Computed values

Within rev-vdW-DF2, orthorhombic Ge3SSe2 [Amm2] (ε_biax = +0.8% in the (001) plane) is found to have a density of states within about 0.2 eV of the Fermi level of 0.070 states/eV per atom, an energy relative to the unstrained cell of 0.497 meV/atom and a mean in-plane stress, positive in tension of 0.539 GPa.

Within MEAM (force field), orthorhombic CoFe2Ni5 [Cmmm] is found to have a volume of 11.3 Å³ per atom.

Within GAM, hexagonal AgBiCa [P-6m2] (remark: doubtful: it relaxed to a cell whose proportions differ from the given one's by over 8%) is found to have a volume of 29.0 Å³ per atom.

tetragonal AgAl4Na2Pd3 [P-4m2] was studied in PET-OMAD-S (machine-learned potential) (remark: doubtful: it relaxed to a cell whose proportions differ from the given one's by over 8%), where its shear modulus (Hill average) equals 15.77 GPa, its Young's modulus (Hill average) equals 44.05 GPa, its elastic constant C11 equals 77.95 GPa, its elastic constant C12 equals 58.82 GPa, its elastic constant C13 equals 76.58 GPa and its elastic constant C33 equals 108.4 GPa.

tetragonal NbPd12Sb2Zr [I4/mmm] was studied in DFT (PBEsol), where its bulk modulus equals 189 GPa.

Within r2SCAN meta-GGA, monoclinic H8SnSr2 [C2/m] is found to have a volume of 14.7 Å³ per atom.

Within vdW-DF2, tetragonal ordered Sn0.75Si0.25O2 [I-42m] (remark: doubtful) is found to have a hole mass (harmonic mean over directions) of 5.043 m_e.

tetragonal Cu3Sn [I4/mmm] was studied in DFT (PBEsol), where its energy of formation equals 0.00 eV per atom. In experiments on Cu3Sn (phase not stated), the formation enthalpy is -0.0867 eV/atom.

Within r2SCAN meta-GGA, BaPbO2 [P4/mmm] (on the lattice of BaCaO2) is found to have a bulk modulus of 120 GPa.

tetragonal Ag2CoSiTe4 [I-42m] was studied in r2SCAN meta-GGA, where its net moment equals 0.37 μB per atom.

Within PET-OMat-S (machine-learned potential), NiAs-type platinum monobismuthide is found to have an elastic constant C44 of 27.05 GPa, a Poisson's ratio (Hill average) of 0.370, a longitudinal speed of sound in a polycrystal of 3.223 km/s, a transverse speed of sound in a polycrystal of 1.463 km/s and an elastic Debye temperature of 171.2 K. Experiment gives it a Debye temperature of 158 K (from the low-temperature heat capacity, on a single crystal).

Within r2SCAN meta-GGA, tetragonal Sr3Ru2O7 (SRO327) [I4/mmm] is found to have a volume of 13.1 Å³ per atom. In the lab, it shows a volume of 12.96 Å³/atom (diffraction).

cubic Ca3GeO5 [P-43m] (ε_biax = -0.5% in the (001) plane) was studied in DFT (PBEsol), where its theoretical smallest direct gap equals 2.665 eV.

Within SevenNet-0 (machine-learned potential), orthorhombic MgSeTe2Zn2 [Immm] is found to have a lowest optical phonon at the zone centre (negative if imaginary) of -90.71 cm⁻¹.

Within PET-OMat-S (machine-learned potential), BaPbTiNbO6 [I4/mmm] is found to have a volume of 13.5 Å³ per atom.

Within OFR2, Hg2ZnTe3 [I4/mmm] is found to have a density of states within about 0.2 eV of the Fermi level of 0.507 states/eV per atom.

PtLi8 [I4/mmm] was studied in DFT-LDA (remark: doubtful: it includes the strain energy of another functional's geometry), where its energy of formation equals -0.18 eV per atom.

Within r2SCAN+D3(BJ), rhombohedral GeNb2Se2 [R-3m] (uniaxial strain ε = -1.2% along [1-100]) is found to have a lattice constant a of 3.596 Å, a lattice constant c of 27.18 Å, a density of 6.756 g/cm³, a mean distance to the nearest neighbour of 2.581 Å, a shortest distance from Se to its first shell of neighbours of 2.636 Å and a longest distance from Se to its first shell of neighbours of 2.637 Å.

orthorhombic InS6Y3 [Cmc21] (uniaxial strain ε = -2.25% along [100]) was studied in DFT-LDA, where its hole mass (harmonic mean over directions) equals 0.581 m_e.

AgCu2In5 [Cm] (-2.4% biaxial strain in the (001) plane, other dimensions held) was studied in DFT (PBEsol), where its energy relative to the unstrained cell equals 12.48 meV/atom and its mean in-plane stress, positive in tension equals -4.467 GPa.

Within r2SCAN meta-GGA, CdZn3SiO6 [R3m] is found to have a mean electron mass of 0.21 electron masses.

Within DFT (PBEsol), tetragonal SiTe4Zn2 [I-42m] is found to have an elastic Debye temperature of 200.3 K.

orthorhombic CdEu [Pnma] was studied in PET-OMat-S (machine-learned potential), where its volume equals 32.4 Å³ per atom.

Hf2ZrTiO8 [C2/m] (+1% biaxial strain in the (001) plane) was studied in HSE06 hybrid DFT, where its theoretical smallest direct gap equals 4.125 eV, its hole mass (harmonic mean over directions) equals 2.021 m_e, its energy relative to the unstrained cell equals 2.302 meV/atom and its mean in-plane stress, positive in tension equals 3.314 GPa.